{"formula": "Na₆CdBr₈ (sodium cadmium bromide)", "sg": "Fm3̄m, No. 225", "xc": "r2SCAN+D3(BJ)", "arithmetic mean of the Voigt and Reuss shear moduli [GPa]": 12.74, "isotropic Young's modulus in the Voigt–Reuss–Hill (VRH) scheme [GPa]": 31.78, "elastic constant C11 [GPa]": 44.61, "elastic constant C12 [GPa]": 9.08, "elastic constant C44 [GPa]": 10.18}
{"formula": "CdZnO₂ (cadmium zinc oxide)", "sg": "P3m1, No. 156", "case": "P = 10 GPa", "xc": "PET-OMat-S (machine-learned potential)", "cell volume per atom [A^3/atom]": 13.5}
{"formula": "NiO (nickel oxide)", "sg": "R3̄m, No. 166", "case": "+3% isotropic strain within the (0001) plane", "xc": "BLYP", "magnetic moment [Bohr magnetons per atom]": 0.00}
{"formula": "tetragonal BaNi₂As₂", "case": "+2% uniaxial deformation along [001]", "xc": "MACE-MPA-0 (machine-learned potential)", "E_strained − E_unstrained [meV per atom]": 0.828, "uniaxial stress σ (positive in tension) [GPa]": 0.603}
{"formula": "HfVCN", "sg": "P3m1", "xc": "PBEsol", "formation energy from the elements [eV atom⁻¹]": -1.04}
{"formula": "HfZr2Cr", "sg": "Pmmm", "xc": "MACE-MPA-0 (machine-learned potential)", "wavenumber of the lowest-lying optical phonon at the Brillouin zone centre (negative if imaginary) [1/cm]": -33.75}
{"formula": "ScSb₃Te₆", "case": "2D sheet", "xc": "PBEsol", "remark": "doubtful", "electron affinity (EA) [eV]": 4.56}
{"formula": "cubic Hf3N4", "sg": "I-43d", "xc": "PBEsol", "electron effective mass [m_e]": 0.34}
{"formula": "V-Ru-Fe compound V₂RuFe", "sg": "P4/mmm, No. 123", "case": "+0.8% isotropic strain within the (100) plane", "xc": "RPBE", "density of states within about 0.2 eV of the Fermi energy [states/eV per atom]": 1.156, "spin polarization ratio near the Fermi energy [%]": 25.91, "highest spin magnetic moment among all atomic sites [Bohr magnetons]": 1.887, "E_strained − E_unstrained [meV per atom]": 1.769, "average of the two in-plane principal stresses (tension taken as positive) [GPa]": 2.425}
{"formula": "TaPt₄S₁₀ (tantalum platinum sulfide)", "sg": "C2/m, No. 12", "case": "-2% isotropic strain within the (100) plane", "xc": "vdW-DF-cx", "remark": "doubtful", "density of states within about 0.4 eV of the Fermi energy [states/eV per atom]": 0.264}
{"formula": "K₃TaO₈ (potassium tantalum oxide)", "sg": "I4̄2m, No. 121", "case": "+0.8% isotropic strain within the (001) plane", "xc": "r2SCAN", "theoretical Eg (direct) [eV]": 3.970}
{"formula": "CdHgTe₂ (cadmium mercury telluride)", "sg": "R3m, No. 160", "case": "+1.5% uniaxial deformation along [0001]", "xc": "PBE", "theoretical VBM–CBM gap [eV]": 0.00}
{"formula": "CuBr₂ (copper bromide)", "sg": "C2/m, No. 12", "case": "-0.8% isotropic strain within the (001) plane", "xc": "r2SCAN+D3(BJ)", "cell volume per atom [A^3/atom]": 24.3, "experiment": "unstrained CuBr2 (C2/m): volume = 25.58 Å³/atom (293 K, diffraction)"}
{"formula": "PbZrO3", "sg": "Amm2", "case": "-1.5% biaxial strain in the (100) plane", "xc": "PBEsol", "theoretical Eg (direct) [eV]": 2.766}
{"formula": "Mg₄MoN₄ (magnesium molybdenum nitride)", "sg": "P4̄3m, No. 215", "xc": "PET-OMat-S (machine-learned potential)", "arithmetic mean of the Voigt and Reuss shear moduli [GPa]": 78.32, "isotropic Young's modulus in the Voigt–Reuss–Hill (VRH) scheme [GPa]": 195.5, "elastic constant C11 [GPa]": 243.5, "elastic constant C12 [GPa]": 72.39, "elastic constant C44 [GPa]": 73.83, "VRH Poisson's ratio": 0.248}
{"formula": "SnCl₄ (tin chloride)", "sg": "P2/c, No. 13", "xc": "PBE+D3(BJ)", "remark": "doubtful", "cell volume per atom [A^3/atom]": 27.2}